compound & symmetry & system & method & remark & result & expt. \\
\hline
BaScGeF & P4/nmm & on the lattice of BaAlGeF & HSE06 & doubtful & computed smallest direct gap 0.498 eV & - \\
CsAuTeSe$_2$ & C2/c & - & HSE12 & - & computed smallest direct gap 2.467 eV & - \\
ordered In$_{0.5}$Al$_{0.5}$Cl$_3$ & C2 & +0.5% uniaxial strain along [100] & DD-PBE0 & - & computed smallest direct gap 6.714 eV; median energy of the optical transitions 12.50 eV & - \\
Sr2NiH4 & I4/mmm & - & PBEsol0 & - & computed smallest direct gap 1.779 eV & - \\
B$_6$P$_3$AsSb$_2$ & P3m1 & - & r2SCANh & - & computed smallest direct gap 1.970 eV & - \\
LiLa$_2$NbO$_6$ & P2$_1$/c & +2.4% biaxial strain in the (001) plane, other dimensions held & HSE06 & - & computed smallest direct gap 5.238 eV; energy relative to the unstrained cell 9.386 meV/atom; mean in-plane stress, positive in tension 4.996 GPa & - \\
SnY$_4$S$_7$ & P-3m1 & at 1 GPa & HSE06 & - & computed smallest direct gap 2.062 eV & - \\
RbCdCl$_2$Br & P4/mmm & on the lattice of CsCdCl2Br & HSE06 & - & computed smallest direct gap 3.134 eV; shear modulus (Hill average) 12.68 GPa; Young's modulus (Hill average) 32.98 GPa; elastic constant C11 49.63 GPa; elastic constant C12 17.58 GPa; elastic constant C13 16.15 GPa & - \\
orthorhombic tridymite (silica) & C222$_1$ & -1% uniaxial strain along [100] & HSEsol & - & computed smallest direct gap 7.390 eV & unstrained SiO2 (P42/mnm): optical gap 8.75 eV (single crystal, 290 K, optical absorption threshold) \\
MoSeTe & - & two-dimensional structure & HSE06@PBE & - & computed smallest direct gap 1.691 eV & - \\
MgZn$_2$O$_3$ & P3m1 & - & HSE06@PBE & - & computed smallest direct gap 3.060 eV & MgZn2O3 (alloy, P63mc): band gap 3.99 eV (film, optical transmission) \\
K2Ti4O9 & C2/m & -2.4% uniaxial strain along [010] & PBEsol & - & computed smallest direct gap 3.265 eV & unstrained K2Ti4O9 (C2/m): band gap 3.54 eV (optical absorption edge) \\